Calculated properties

According to r2SCAN+U, LiVTe2O9 (space group P-1) has a volume of 12.7 Å³/atom.

According to r2SCAN+U, Li5Co3O8 (space group F222) has a volume of 7.9 Å³/atom.

At the r2SCAN level, Li2Mn2OSe2 (space group I4/mmm) shows a volume of 16.6 Å³/atom.

At the PBE level, CaZrNi2Sb2 (space group P-4m2) shows a volume of 20.6 Å³/atom.

At the r2SCAN level, U3ON2 (space group C2/m) shows a volume of 14.7 Å³/atom.

At the r2SCAN level, NbCo3Rh4 (space group P4/mmm) shows a volume of 13.3 Å³/atom.

According to PBE, BeP2O6 (space group I2_12_12_1) has a volume of 17.1 Å³/atom. Experimentally, BeP2O6 (P21/c) has a volume of 11.51 Å³/atom (diffraction).

At the r2SCAN level, NaCuFe2Se3S (space group Cm) shows a volume of 24.0 Å³/atom.

At the HSEsol level, Ba2TiSnO6 (space group Fm-3m) shows a volume of 12.9 Å³/atom.

At the r2SCAN level, NaAl3V2O9 (space group P-3) shows a volume of 9.7 Å³/atom.

At the r2SCAN+rVV10 level, KTl2AsCl6 (space group C2/m) shows a volume of 30.0 Å³/atom.

According to r2SCAN, PbZnF6 (space group R-3) has a volume of 13.8 Å³/atom. When PbZnF6 (R-3) is measured, the volume is 13.86 Å³/atom (diffraction).

According to HSE06, MgCuAs (space group P4/nmm) has a volume of 16.6 Å³/atom. Measurements on it find a volume of 16.31 Å³/atom (diffraction).

At the r2SCAN level, Ag3CuF6 (space group P2_1/c) shows a volume of 13.4 Å³/atom.

At the r2SCAN level, Ag2ICl (space group R32) shows a volume of 38.6 Å³/atom.

At the r2SCAN level, CsCuO (space group Cmcm) shows a volume of 26.1 Å³/atom. In experiments on CsCuO (Cmcm), the volume is 25.60 Å³/atom (diffraction).

At the PBE level, LuIr2 (space group I4/mmm) shows a volume of 18.6 Å³/atom. As measured, LuIr2 (Fd-3m) has a volume of 17.30 Å³/atom (diffraction).

At the HSE06 level, Rb2Pt (space group Fm-3m) shows a volume of 42.1 Å³/atom.

According to r2SCAN+rVV10, Y2ThGeSe3 (space group Cc) has a volume of 24.0 Å³/atom.

At the rev-vdW-DF2 level, AgAuBr2Cl2 (space group P2_1/c) shows a volume of 26.2 Å³/atom.

At the r2SCAN+U level, rhombohedral LaNiO3 shows a volume of 11.4 Å³/atom. In the lab, LaNiO3 (R-3c) shows a volume of 11.25 Å³/atom (diffraction).

At the r2SCAN level, Rb2CrSiTe4 (space group I222) shows a volume of 35.2 Å³/atom.

According to r2SCAN, Ca3C2O5(SO4)2 (space group P2) has a volume of 13.4 Å³/atom.

According to r2SCAN, NiZr3Te6 (space group P-1) has a volume of 28.2 Å³/atom.

At the r2SCAN+rVV10 level, ArK2Te (space group Fm-3m) shows a volume of 35.2 Å³/atom.

At the r2SCAN level, Na2PdC2 (space group P-3m1) shows a volume of 17.9 Å³/atom.

At the r2SCAN level, RbIrF7 (space group R3) shows a volume of 16.6 Å³/atom.

According to r2SCAN, Cs4CuNiS4 (space group I222) has a volume of 31.3 Å³/atom.

According to r2SCAN, SrFeO2F (space group Imma) has a volume of 12.3 Å³/atom.

At the r2SCANh level, Mg2SiS4 (space group R-3) (spin-unpolarized) shows a volume of 24.6 Å³/atom.

According to r2SCAN, Tl2ZnCl4 (space group I-42m) has a volume of 29.5 Å³/atom.

According to r2SCAN, PaPt2In (space group P6_3/mmc) has a volume of 20.4 Å³/atom.